| Formula | Symmetry | Case | Functional | Remark | Result | lab value |
|---|---|---|---|---|---|---|
| ScCu₂GaO₄ | P-3m1, trigonal | +1.5% biaxial strain in the (0001) plane | MACE-MPA-0 (machine-learned potential) | - | softest optical mode frequency at q = 0 (negative if unstable) 52.50 1/cm | - |
| Ta₂NbN₃ | P-6, hexagonal | - | PW91 | - | D(E) averaged from about 0.2 eV below to about 0.2 eV above EF 0.109 states/eV per atom | - |
| Bi₂STe₂ | R3m, rhombohedral | at 4.5 GPa | PBE+D3(BJ) | - | cell volume per atom 28 Å3/atom | Bi2STe2 (R-3m) at ambient pressure: volume 32.29 Å³/atom (diffraction) |
| Mn₃IrGe | P2₁2₁2₁, orthorhombic | - | PBE | - | largest single-site spin moment (m_max) 3.190 μB | Mn3IrGe (P213): ordered moment 3.39 μB (for Mn, by neutron diffraction, on a powder) |
| TiPtS₂Se₂ | P2/m, monoclinic | - | PBE+D3(BJ) | doubtful: the gap is so narrow that the bands may be crossed or inverted | calculated VBM–CBM gap 0.1 eV | - |
| Ga₃AsP₂O₁₂ | C2, monoclinic | +1.6% biaxial strain in the (100) plane, other dimensions held | GLLB-SC | - | calculated VBM–CBM gap 7.0 eV | - |
| Mn2SiO4 | Fd-3m | - | PBEsol | not the ground state | magnetization M 1.4 Bohr magnetons per atom | - |
| TaNb2N3 | C2/m | - | r2SCAN | - | formation energy -1.1 eV/atom | - |